Calculated properties

| Compound | Space group | Case | Method | Remark | E_form [eV/atom] | experiment |
|---|---|---|---|---|---|---|
| Ba2CdGeO5 | Pmm2 | - | PBEsol+D3(BJ) | doubtful: it includes the strain energy of another functional's geometry | -1.95 | - |
| Sc2FeO3S | P-6m2 | - | DFT (PBE) | doubtful: it includes the strain energy of another functional's geometry | -2.29 | - |
| Er2Nd5Mn8Si10 | Cmmm | - | DFT (PBE) | - | -0.49 | - |
| VMgAs | Fmm2 | - | DFT (PBEsol) | - | -0.15 | - |
| lanthanum yttrium oxide | P21/m | - | DFT (PBE) | doubtful: it includes the strain energy of another functional's geometry | -3.44 | - |
| Ga3In2N5 | R-3m | - | DFT (PBE) | doubtful: it includes the strain energy of another functional's geometry | 0.23 | - |
| HfZr2TaSe8 | C2/m | - | PBE+D3(BJ) | - | -1.18 | - |
| CoNi | R-3m | - | DFT-LDA | doubtful: it includes the strain energy of another functional's geometry | 0.01 | - |
| LiCu3Al4O8 | C2 | - | DFT (r2SCAN) | doubtful: it includes the strain energy of another functional's geometry | -2.36 | - |
| Sr2SnTiO6 | P4/mmm | - | DFT (PBE) | - | -2.66 | - |
| KYS2 | R-3m | - | DFT (PBE) | - | -1.90 | - |
| MgPt | P213 | - | r2SCAN+rVV10 | doubtful: it includes the strain energy of another functional's geometry | -0.74 | formation enthalpy -0.816 eV per atom (give or take 0.022, at 298 K, by solution calorimetry) |
| Ag2TaNbO6 | R3 | - | DFT (r2SCAN) | doubtful: it includes the strain energy of another functional's geometry | -2.18 | - |
| PbGeS4 | Cmmm | - | SevenNet-0 (machine-learned potential) | doubtful: it relaxed to a cell whose proportions differ from the given one's by over 8% | 0.06 | - |
| Si3Ge3N8 | Pm | - | PET-MAD-S 1.6 (machine-learned potential) | - | -0.74 | - |
| HfSiC2 | P3m1 | - | optB88-vdW | doubtful: it includes the strain energy of another functional's geometry | -0.25 | - |
| HgGeF6 | P4/mmm | - | r2SCAN+D3(BJ) | - | -1.93 | - |
| CoPtCu2 | Cmmm | - | DFT (PBE) | - | 0.06 | - |
| SnBi2Se4 | - | sheet | PET-OMat-S (machine-learned potential) | doubtful: it includes the strain energy of another functional's geometry | -0.37 | - |
| PtCo7Ge7Si | Cm | - | MACE-MPA-0 (machine-learned potential) | - | -0.30 | - |
| PbSi6C5Ge2 | R3m | - | DFT (PBEsol) | - | 0.37 | - |
| Na2TaNbSe6 | R3 | - | SevenNet-0 (machine-learned potential) | - | -0.73 | - |
| Pb4SSe3 | Pmm2 | initialized in orthorhombic Pmm2 | PET-MAD-S 1.6 (machine-learned potential) | doubtful: it includes the strain energy of another functional's geometry | -0.68 | - |
| Pb3C2Ge | P3m1 | - | DFT (PBE) | - | 1.18 | - |